## MgBa2O3 [Immm]
WC results
remark: doubtful
reciprocal of the direction-averaged inverse hole effective mass: 1.317 mₑ

## AlPtHf [P63/mmc]
DFT-HSE06 results
computed E_gap: 0.00 eV

## SiGe3O8 [P2]
DFT-r2SCAN results
direction-averaged optical dielectric constant: 3.887
directionally averaged long-wavelength refractive index: 1.972

## B6C [R-3m]
DFT-r2SCAN results
lattice constant a: 5.541 angstrom
length of lattice vector c: 12.22 angstrom
crystallographic density D_x: 2.357 g cm⁻³
mean nearest-neighbor separation: 1.611 angstrom
mean C–neighbor distance (3 nearest neighbors): 1.541 angstrom

## 2H-AlCuO2 [P63/mmc]
r2SCAN+D3(BJ)-ATM results
lowest zone-centre optic mode frequency (negative when imaginary): 76.25 cm-1
direction-averaged optical dielectric constant: 5.270
directionally averaged long-wavelength refractive index: 2.296
Δn (n_e − n_o): -0.365
experiment: AlCuO2 (R-3m): electronic permittivity 3.6 (single crystal, along c, refractive index from interference fringes)

## B2PSb [R3m], +2% uniaxial strain along [11-20], other dimensions held
DFT-PBEsol results
strain energy E_s: 4.891 meV per atom
applied uniaxial stress (σ > 0 for tension): 5.234 GPa

## Mg3BN3 [P4/mmm], +1.2% uniaxial strain along [110]
rSCAN results
volume: 10.6 A^3/atom
experiment: unstrained Mg3BN3 (P63/mmc): volume 12.46 Å³/atom (diffraction)

## Pt2S3Te [P3m1], -1.5% biaxial strain in the (0001) plane
HSE06+D3(BJ) results
remark: doubtful: it relaxed to a cell whose proportions differ from the given one's by over 8%; without LO-TO splitting
highest phonon wavenumber at q = 0 (without LO–TO splitting): 358 cm-1

## HgAg3Ti4 [I4/mmm]
DFT-r2SCAN results
remark: without LO-TO splitting
highest phonon wavenumber at q = 0 (without LO–TO splitting): 259 cm-1

## LaZn2Ca [Fm-3m]
DFT-r2SCAN results
electron-phonon coupling constant λ: 0.543
300 K electron mean free path: 4.589 nm

## SrBaCsFrF6 [F-43m]
DFT-HSE06 results
computed E_gap: 7.58 eV

## ZnMg2O3 [P-3m1]
optB88-vdW results
volume: 9.8 A^3/atom